{"compound": "Cs4PdSn4", "space_group": "C2/c", "method": "DFT (r2SCAN)", "calculated band gap [eV]": 0.83}
{"compound": "CsRbO (cesium rubidium oxide)", "space_group": "R3m", "method": "hybrid DFT (HSE06)", "calculated band gap [eV]": 1.91}
{"compound": "K2UF6", "space_group": "P-62m", "method": "DFT (r2SCAN)", "calculated band gap [eV]": 1.11}
{"compound": "intermetallic NaMgBi", "space_group": "P4/nmm", "method": "DFT (PBE)", "calculated band gap [eV]": 0.09}
{"compound": "KLiNiP2 (potassium lithium nickel phosphide)", "space_group": "Cmcm", "method": "hybrid DFT (HSE06)", "calculated band gap [eV]": 1.22}
{"compound": "NaYF4 (sodium yttrium fluoride)", "space_group": "P4/mmm", "method": "DFT (r2SCAN)", "calculated band gap [eV]": 7.76}
{"compound": "GaSi8P", "space_group": "R3m", "method": "DFT (r2SCAN)", "calculated band gap [eV]": 0.83}
{"compound": "TiIrSn", "space_group": "C2/m", "method": "DFT (r2SCAN)", "calculated band gap [eV]": 0.00}
{"compound": "KTaN2 (potassium tantalum nitride)", "space_group": "I-42d", "method": "hybrid DFT (HSE06)", "calculated band gap [eV]": 3.68, "expt.": "KTaN2 (Pbca): band gap = 2.5 eV (powder, diffuse reflectance)"}
{"compound": "SrYCuTe3 (strontium yttrium copper telluride)", "space_group": "Cmcm", "method": "hybrid DFT (HSE06)", "calculated band gap [eV]": 1.22}
{"compound": "Rb2Hg3Se4", "space_group": "Ibam", "method": "DD-RSH-CAM with spin-orbit coupling", "calculated band gap [eV]": 2.63}
{"compound": "SrLaCuO4 (strontium lanthanum copper oxide)", "space_group": "I4mm", "method": "hybrid DFT (HSE06)", "calculated band gap [eV]": 2.05}
{"compound": "CaLuAlO4 (calcium lutetium aluminum oxide)", "space_group": "Pc", "method": "DFT (r2SCAN)", "calculated band gap [eV]": 5.10}
{"compound": "KNi2F6 (potassium nickel fluoride)", "space_group": "P4/mmm", "method": "r²SCAN+U", "calculated band gap [eV]": 0.00}
{"compound": "Zr2AsPSe2", "space_group": "P-4m2", "method": "DFT (r2SCAN)", "calculated band gap [eV]": 0.00}
{"compound": "YBi3O4S2", "space_group": "Cm", "method": "hybrid DFT (HSE06)", "calculated band gap [eV]": 2.47}
{"compound": "TmScO3 (thulium scandium oxide)", "space_group": "R32", "method": "DFT (r2SCAN)", "remark": "4f levels left out", "calculated band gap [eV]": 5.03}
{"compound": "intermetallic NaLiReAl", "space_group": "P4/nmm", "system": "no spin", "method": "DFT (r2SCAN)", "calculated band gap [eV]": 0.00}
{"compound": "RbSb4F13", "space_group": "I4/m", "method": "r²SCAN+D3", "calculated band gap [eV]": 5.25}
{"compound": "InIrF6 (indium iridium fluoride)", "space_group": "Fm-3m", "method": "hybrid DFT (HSE06)", "calculated band gap [eV]": 2.80}
{"compound": "Mg7Zr2S11 (magnesium zirconium sulfide)", "space_group": "C2/m", "method": "hybrid DFT (HSE06)", "calculated band gap [eV]": 2.44}
{"compound": "Cu3PS4", "space_group": "P-43m", "method": "r²SCANh", "calculated band gap [eV]": 1.70}
{"compound": "BaCr2F7 (barium chromium fluoride)", "space_group": "Cc", "method": "DFT (r2SCAN)", "calculated band gap [eV]": 0.78}
{"compound": "PbPoS3", "space_group": "Pnma", "method": "r²SCAN+rVV10", "calculated band gap [eV]": 1.07}
{"compound": "RbBi2IF6", "space_group": "P-3m1", "method": "DD-r²SCANH with spin-orbit coupling", "calculated band gap [eV]": 3.47}
{"compound": "intermetallic CsK2Au3Bi2", "space_group": "P6_3/mmc", "method": "hybrid DFT (HSE06)", "calculated band gap [eV]": 0.92}
{"compound": "cubic Pb2MgWO6", "method": "hybrid DFT (HSE06)", "calculated band gap [eV]": 3.51}
{"compound": "Na2LaZn2P3 (sodium lanthanum zinc phosphide)", "space_group": "I4/mmm", "method": "r²SCAN+rVV10", "calculated band gap [eV]": 0.31}
{"compound": "TlAlF4 (thallium aluminum fluoride)", "space_group": "P4/mmm", "method": "hybrid DFT (HSE06)", "calculated band gap [eV]": 5.48}
{"compound": "Be2NiS3 (beryllium nickel sulfide)", "space_group": "P4_2/mmc", "method": "hybrid DFT (HSE06)", "calculated band gap [eV]": 2.51}
{"compound": "Rb2GeF6", "space_group": "P-3m1", "method": "hybrid DFT (HSE06)", "calculated band gap [eV]": 8.81}
{"compound": "ordered Hf0.5Ti0.5O2", "space_group": "P2/c", "method": "hybrid DFT (HSE06)", "calculated band gap [eV]": 4.98, "expt.": "Hf0.5Ti0.5O2 (orthorhombic, Pbcn): optical gap = 3.42 eV (nanostructure, nanocrystalline sputtered film, allowed indirect transition, optical transmission)"}